| Crystal | Symmetry | Case | Theory | Result | measured |
|---|---|---|---|---|---|
| monoclinic WO₃ | P2₁/c, no. 14 | (001) biaxial strain, ε = +1% | DFT-PBEsol | mean atomic volume 13.9 A^3/atom | unstrained WO3 (P21/c): volume 13.22 Å³/atom (diffraction) |
| Nb₅S₄ | I4/m, no. 87 | - | DFT-r2SCAN | formation enthalpy -1.03 eV per atom | - |